- Cs2CdPbF6 [Fm-3m]: HSE06 calculated widest gap in the density of states around E_F 5.078 eV, calculated highest occupied to lowest unoccupied eigenvalue gap 5.078 eV
- InAlN2 [R-3m], O substituting for N, 1 in 14: PBE calculated widest gap in the density of states around E_F 1.302 eV, calculated highest occupied to lowest unoccupied eigenvalue gap 0.000 eV [expt.: Al0.5In0.5N (alloy, wurtzite, P63mc): optical gap 2.56 eV (film, sputtered on sapphire, degenerate n-type 10^20-10^21 cm-3, Burstein-Moss shifted)]
- MgLa4OS6 [P6_3mc], point defect Bi_Mg, 1 out of 4: PBE0+D3(BJ) calculated widest gap in the density of states around E_F 2.525 eV, calculated highest occupied to lowest unoccupied eigenvalue gap 0.000 eV, cell spin magnetic moment 1 μ_B, largest atomic spin magnetic moment 0.180 μ_B
- BiSbTe3, neutral point defect Bi_Sb in a sheet, cell size N_atoms = 20: PBEsol calculated widest gap in the density of states around E_F 0.841 eV, calculated highest occupied to lowest unoccupied eigenvalue gap 0.841 eV
- B2AlAsSb2 [P3m1], neutral point defect As_i, cell size N_atoms = 24: PBE calculated widest gap in the density of states around E_F 0.416 eV, calculated highest occupied to lowest unoccupied eigenvalue gap 0.000 eV
- beta-caesium chloride: r2SCAN+rVV10 calculated widest gap in the density of states around E_F 5.329 eV, calculated highest occupied to lowest unoccupied eigenvalue gap 5.329 eV [expt.: CsCl (Pm-3m): band gap 8.1 eV]
- monoclinic ZrO2 [P21/c], neutral O vacancy (4-fold site), 24-atom cell: HSE06@PBE calculated widest gap in the density of states around E_F 3.198 eV, calculated highest occupied to lowest unoccupied eigenvalue gap 1.948 eV [expt.: undoped ZrO2 (P21/c): band gap 5.3 eV]
- In4GaAlP6 [P1], neutral In vacancy (site 2 of 4), 36-atom cell: r²SCAN calculated widest gap in the density of states around E_F 0.718 eV, calculated highest occupied to lowest unoccupied eigenvalue gap 0.000 eV
- Sn3Si3N8 [Pm]: HSE06@PBE calculated widest gap in the density of states around E_F 2.835 eV, calculated highest occupied to lowest unoccupied eigenvalue gap 2.835 eV
- silicon(IV) oxide (SiO2) [C2], neutral point defect Si_i, cell size N_atoms = 24: HSE06@PBE calculated widest gap in the density of states around E_F 4.049 eV, calculated highest occupied to lowest unoccupied eigenvalue gap 4.049 eV [expt.: undoped SiO2 (phase not stated): band gap 9.0 eV (indirect)]
- Ge3Si5 [Cmm2], point defect Ga_Si (site 2 of 3), x_Ga = 2.5%: PBE calculated widest gap in the density of states around E_F 0.373 eV, calculated highest occupied to lowest unoccupied eigenvalue gap 0.000 eV
- lithium nitrate (LiNO3) [R-3c]: r²SCAN calculated widest gap in the density of states around E_F 3.566 eV, calculated highest occupied to lowest unoccupied eigenvalue gap 3.566 eV
- TiCuKN2 [P-4m2]: RPBE calculated widest gap in the density of states around E_F 1.155 eV, calculated highest occupied to lowest unoccupied eigenvalue gap 1.155 eV
- BaSr2Ti3O9 [P-3m1], Cl substituting for O (site 2 of 2), 1 in 18: PBE+U calculated widest gap in the density of states around E_F 2.075 eV, calculated highest occupied to lowest unoccupied eigenvalue gap 0.000 eV
- CuPt-ordered InGaP2 [R3m], Si substituting for In, 1 in 7: PBEsol calculated widest gap in the density of states around E_F 0.941 eV, calculated highest occupied to lowest unoccupied eigenvalue gap 0.000 eV [expt.: undoped Ga0.5In0.5P (CuPt-ordered, R3m): band gap 1.85 eV (298 K, ordered alloy, smallest gap observed)]
- SnPbSTe [R3m], neutral point defect V_S, cell size N_atoms = 28: PBE0 (remark: doubtful) calculated widest gap in the density of states around E_F 0.996 eV
- Zn2MgO3 [P3m1]: PBE calculated widest gap in the density of states around E_F 1.341 eV, calculated highest occupied to lowest unoccupied eigenvalue gap 1.341 eV [expt.: Zn2MgO3 (alloy, P63mc): band gap 3.99 eV (film, optical transmission)]
- H2FeSO5 [C2/c], point defect Cl_O (4-fold site), 1 out of 20: r²SCAN calculated widest gap in the density of states around E_F 1.185 eV, calculated highest occupied to lowest unoccupied eigenvalue gap 0.000 eV
- MoW3O12 [Pmm2], vanadium on the W site (site 1 of 2), 1 out of 6: PBE calculated widest gap in the density of states around E_F 0.467 eV, calculated highest occupied to lowest unoccupied eigenvalue gap 0.000 eV
- Ge5SiN8 [I-4], neutral point defect V_N (next to 2 Ge and 1 Si), cell size N_atoms = 28: PBEsol (remark: doubtful: the moment doesn't fit the electron count, so bands are partly filled on this k-mesh) calculated widest gap in the density of states around E_F 0.877 eV, calculated highest occupied to lowest unoccupied eigenvalue gap 0.000 eV
- BiSb3Se4Te2, neutral point defect Bi_Se (site 2 of 4) in a sheet, cell size N_atoms = 20: LDA calculated widest gap in the density of states around E_F 0.555 eV, calculated highest occupied to lowest unoccupied eigenvalue gap 0.000 eV
- Mo3WS8 [P1]: HSE06 calculated widest gap in the density of states around E_F 1.333 eV, calculated highest occupied to lowest unoccupied eigenvalue gap 1.333 eV
- Cu3TaSe4 [P-43m], S substituting for Se, 1 in 16: PBEsol calculated widest gap in the density of states around E_F 1.537 eV, calculated highest occupied to lowest unoccupied eigenvalue gap 1.537 eV [expt.: undoped Cu3TaSe4 (P-43m): band gap 2.35 eV]
- Sr3BaF8 [Pm-3m], point defect La_Sr, 1 out of 6: PBE (remark: doubtful: the moment doesn't fit the electron count, so bands are partly filled on this k-mesh) calculated widest gap in the density of states around E_F 6.469 eV, calculated highest occupied to lowest unoccupied eigenvalue gap 0.000 eV
- GaCu2ScO4 [P-3m1], neutral point defect V_Cu, cell size N_atoms = 32: PBEsol0 calculated widest gap in the density of states around E_F 1.783 eV, calculated highest occupied to lowest unoccupied eigenvalue gap 0.000 eV, cell spin magnetic moment 1 μ_B, largest atomic spin magnetic moment 0.240 μ_B
- natrotantite (Ta4Na2O11): r²SCAN calculated widest gap in the density of states around E_F 3.977 eV, calculated highest occupied to lowest unoccupied eigenvalue gap 3.977 eV [expt.: band gap 4.1 eV (powder, UV-vis diffuse reflectance)]
- antifluorite dilithium selenide, point defect As_Se, 1 out of 16: HSE06 calculated widest gap in the density of states around E_F 2.983 eV, calculated highest occupied to lowest unoccupied eigenvalue gap 0.000 eV, cell spin magnetic moment 1 μ_B, largest atomic spin magnetic moment 0.327 μ_B
- ZnMgSe2 [P3m1], point defect P_Se (next to 1 Mg and 3 Zn), -0.8% biaxial strain in the (0001) plane, 1/18 doping: PBEsol calculated widest gap in the density of states around E_F 1.551 eV, calculated highest occupied to lowest unoccupied eigenvalue gap 0.000 eV
- molybdenum(IV) selenide (MoSe2) [P6_3/mmc], with -3% equibiaxial strain applied parallel to (0001): optB88-vdW calculated widest gap in the density of states around E_F 0.857 eV, calculated highest occupied to lowest unoccupied eigenvalue gap 0.857 eV [expt.: unstrained MoSe2 (2H, P63/mmc): band gap 1.1 eV (bulk, indirect)]
- 1T-HfS2 [P-3m1], under +1.6% of biaxial strain in the (0001) plane: PBE+D3(BJ) calculated widest gap in the density of states around E_F 0.953 eV, calculated highest occupied to lowest unoccupied eigenvalue gap 0.953 eV [expt.: HfS2 (P-3m1): band gap 1.96 eV (n-type)]
- carborundum (SiC) [R3m], with +2% equibiaxial strain applied parallel to (111): PBEsol+D3 calculated widest gap in the density of states around E_F 1.114 eV, calculated highest occupied to lowest unoccupied eigenvalue gap 1.114 eV [expt.: unstrained SiC (phase not stated): band gap 3.23 eV (one of several polytypes)]
- K2SbNbO6 [Pm], neutral point defect V_O (site 5 of 5), cell size N_atoms = 30: HSE06@PBE calculated widest gap in the density of states around E_F 1.061 eV, calculated highest occupied to lowest unoccupied eigenvalue gap 1.061 eV